Calculated properties

When SnGeSi2O8 (#65) is calculated with r²SCAN+rVV10, the calculated smallest direct gap is 3.519 eV.
We ran DFT (LDA) on ordered Cd0.2Zn0.8Te (#156) and found that its electron effective mass is 0.07 m_e.
We ran hybrid DFT (HSE06) on In4Al2AsSb5 (#156) and found that its calculated band gap is 0.30 eV.
We ran HSEsol+SOC on SbGaO3 (Pcca) and found that its calculated band gap is 2.58 eV.
When CaBi (P63/mmc) (-1.6% biaxial strain in the (0001) plane) is calculated with MN12-SX, the calculated band gap is 0.00 eV.
We ran DFT (r2SCAN) on Rb (Fddd) and found that its volume is 97.3 Å³/atom. When Rb (Im-3m) is measured, the volume is 88.70 Å³/atom (90 K, diffraction).
We ran ωB97X on Mg2Al2Te4Se (#164) (uniaxial strain ε = -1% along [1-100]) and found that its calculated band gap is 5.66 eV.
When Ag2ZnGeSe4 (#121) is calculated with hybrid DFT (HSE06), the volume is 25.2 Å³/atom.